DFT results

C2NbTa in P-6m2, (0001)-plane biaxial strain: +0.8% by GGA-PBE → cell length a 3.742 Å, unit-cell edge length c 4.414 Å, crystal density 9.242 g/cm^3, mean nearest-neighbour distance 2.160 Å, minimum first-shell distance around C 2.160 Å, first-shell C bond distance (max.) 2.207 Å
germanium(II) sulfide, 2D form by GGA-PBE → cell length a 3.652 Å, cell length b 4.500 Å, mean nearest-neighbour distance 2.422 Å, geometric thickness (center to center of the outermost atoms) 2.551 Å
lanthanum vanadium trioxide in Pm-3m by GGA-PBEsol → cell length a 3.842 Å, crystal density 6.966 g/cm^3, mean nearest-neighbour distance 2.080 Å [lab value: a = 3.91 Å (diffraction)]
CoNiSi4 in R-3m by GGA-PBE → cell length a 3.804 Å, unit-cell edge length c 18.68 Å, crystal density 4.895 g/cm^3, mean nearest-neighbour distance 2.311 Å, minimum first-shell distance around Ni 2.343 Å, first-shell Ni bond distance (max.) 2.369 Å
Co2Cu7Fe3 in P-4m2 by GGA-PBEsol → cell length a 3.592 Å, unit-cell edge length c 10.52 Å, crystal density 8.931 g/cm^3, mean nearest-neighbour distance 2.480 Å, minimum first-shell distance around Co 2.450 Å, first-shell Co bond distance (max.) 2.540 Å
B2 cobalt monoaluminide in Pm-3m, [111] axis strained uniaxially by +1% by GGA-PBE → cell length a 2.857 Å, crystal density 6.117 g/cm^3, mean nearest-neighbour distance 2.468 Å, minimum first-shell distance around Al 2.468 Å, first-shell Al bond distance (max.) 2.494 Å, avg. transverse strain εT -0.185 % [lab value: unstrained CoAl (Pm-3m): density = 6.04 g/cm³ (given as specific gravity); unstrained CoAl (β, B2, CsCl type, Pm-3m): a = 2.88 Å (phase in Co-Al-W alloys)]
CdMgO3Zn in P-3m1 by GGA-PBEsol → cell length a 3.098 Å, unit-cell edge length c 15.40 Å, crystal density 6.491 g/cm^3, mean nearest-neighbour distance 2.166 Å, minimum first-shell distance around Zn 2.139 Å, first-shell Zn bond distance (max.) 2.167 Å
BCuGaTe4 in I-4 by GGA-PBE → cell length a 5.549 Å, unit-cell edge length c 12.08 Å, crystal density 5.843 g/cm^3, mean nearest-neighbour distance 2.397 Å
Br2H8N4Zn in C2/m, (001)-plane biaxial strain: +2% by r²SCAN → cell length a 9.494 Å, cell length b 8.423 Å, unit-cell edge length c 4.161 Å, crystal density 3.012 g/cm^3, mean nearest-neighbour distance 1.300 Å, minimum first-shell distance around Br 2.521 Å
Co6Hg2Tm3 in Im-3m by GGA-PBE → cell length a 9.111 Å
N2NbV in Pmm2, (001)-plane biaxial strain: -0.8% by GGA-PBE → cell length a 2.754 Å, cell length b 2.845 Å, unit-cell edge length c 4.961 Å, crystal density 7.344 g/cm^3, mean nearest-neighbour distance 2.127 Å, minimum first-shell distance around N 2.104 Å
SnO, sheet by DFT-LDA → cell length a 3.326 Å, cell length b 3.577 Å, geometric thickness (center to center of the outermost atoms) 2.691 Å, first-shell O bond distance (max.) 2.159 Å